Computed values

1. HfTiO4 (P-4m2, no. 115): GW (G₀W₀@PBE) calculated direct gap Eg,dir 3.958 eV
2. In2AlGaP4 (P3m1, no. 156): PBEsol calculated direct gap Eg,dir 0.876 eV
3. TiGe3C4 (P3m1): LDA calculated direct gap Eg,dir 1.433 eV
4. cubic perovskite KMgF3: GW (G₀W₀@PBE) calculated direct gap Eg,dir 11.68 eV
5. Sn3GeSi2N8 (Pm, no. 6), uniaxial strain ∥ [010]: +1.5%: HSE06@PBE calculated direct gap Eg,dir 2.293 eV
6. Rb2CuSbBr6 (P-3m1, no. 164), constrained to the Rb2CuSbCl6 lattice: PBEsol calculated direct gap Eg,dir 1.343 eV
7. ZnHgS2 (P-4m2, no. 115), uniaxial strain ∥ [100]: +0.75%: GW (G₀W₀@PBE) calculated direct gap Eg,dir 1.136 eV
8. CsCl (Pm-3m, no. 221), -3% equibiaxial strain in (110): LDA calculated direct gap Eg,dir 4.806 eV [experiment: unstrained CsCl (Pm-3m): band gap = 8.1 eV]
9. Sn2Si3Ge5 (I-4m2): HSE06 calculated direct gap Eg,dir 0.685 eV
10. CuAu-ordered GaAlN2: GW (G₀W₀@PBE) calculated direct gap Eg,dir 4.086 eV
11. PbZrO3 (P4mm), on the lattice of PbTiO3: HSE06 calculated direct gap Eg,dir 3.537 eV
12. In3GaAsP3 (Pmm2): SCAN calculated direct gap Eg,dir 0.762 eV
13. Mg3Zn4S3Se4 (Imm2, no. 44), -4.5% equibiaxial strain in (001): r2SCAN calculated direct gap Eg,dir 2.470 eV
14. BaPbHfZrO6 (Pmmm), +2% uniaxial strain along [010]: HSE06@PBE calculated direct gap Eg,dir 4.828 eV
15. SiBr4 (P21/c, no. 14), +1.5% biaxial strain in (100), no Poisson relaxation: rev-vdW-DF2 calculated direct gap Eg,dir 3.847 eV
16. ferruccite (NaBF4) (Cmcm), +1% biaxial strain in the (100) plane: HSE06@PBE calculated direct gap Eg,dir 10.47 eV
17. Mg3SeTe2 (Imm2, no. 44), +2.25% biaxial strain in (010), no Poisson relaxation: r2SCAN calculated direct gap Eg,dir 2.703 eV
18. CuPt-ordered InGaP2 (R3m, no. 160), uniaxial strain ∥ [0001]: +1%: WC calculated direct gap Eg,dir 0.582 eV [experiment: unstrained Ga0.5In0.5P (CuPt-ordered, R3m): band gap = 1.85 eV (298 K, ordered alloy, smallest gap observed)]
19. polar orthorhombic ZrO2, +1% equibiaxial strain in (001): r2SCAN calculated direct gap Eg,dir 4.535 eV [experiment: unstrained ZrO2 (monoclinic, P21/c): smallest direct gap = 5.3 eV (electron energy loss spectroscopy)]
20. Al3P2As (Imm2, no. 44), uniaxial strain ∥ [001]: -1.5%: PBEsol calculated direct gap Eg,dir 1.442 eV
21. zincblende AlSb: r2SCAN calculated direct gap Eg,dir 2.004 eV [experiment: smallest direct gap = 2.22 eV (300 K, optical)]
22. CaPb3Se2S2 (P4/mmm, no. 123): HSEsol calculated direct gap Eg,dir 0.441 eV
23. zinc-blende GaP (F-43m): LDA calculated direct gap Eg,dir 1.886 eV [experiment: smallest direct gap = 2.9 eV (sphalerite)]
24. LiBaBi (P-6m2, no. 187): PBE+D3 calculated direct gap Eg,dir 0.416 eV